DFT results

When ZnCN2 (I-42d) is measured, the volume is 13.16 Å³/atom (293 K, diffraction). r²SCAN gives ZnCN2 in P3_121 a V/N of 13.2 Å³ per atom.

r²SCAN+rVV10 gives PbY2I2 in P-3m1 a calculated density of 5.96 g cm⁻³, an energy relative to competing phases of -28 meV per atom and an atomization energy per atom of 4.19 eV/atom.

GGA-PBEsol predicts that Cs2Li2ZrTe4 in C2/m has a ΔE_f of -1.04 eV/atom.

r²SCAN gives KNi3TlS2 in R-3m a ΔE_f of -0.50 eV/atom.

HSE gives K3NbWO7 in Pnnm a calculated energy gap of 3.19 eV.

r²SCAN+rVV10 gives PbAcClF4 in R3m a calculated density of 7.26 g cm⁻³, an energy relative to competing phases of 93 meV per atom and an atomization energy per atom of 5.13 eV/atom.

r²SCAN+rVV10 gives TlCu2TaS4 in Ama2 a calculated density of 5.89 g cm⁻³, an energy relative to competing phases of 0 meV per atom and an atomization energy per atom of 4.65 eV/atom.

r²SCAN+rVV10, averaged at 300 K predicts that LiMg4Sb3 in R-3m has an average hole effective mass of 0.35 mₑ.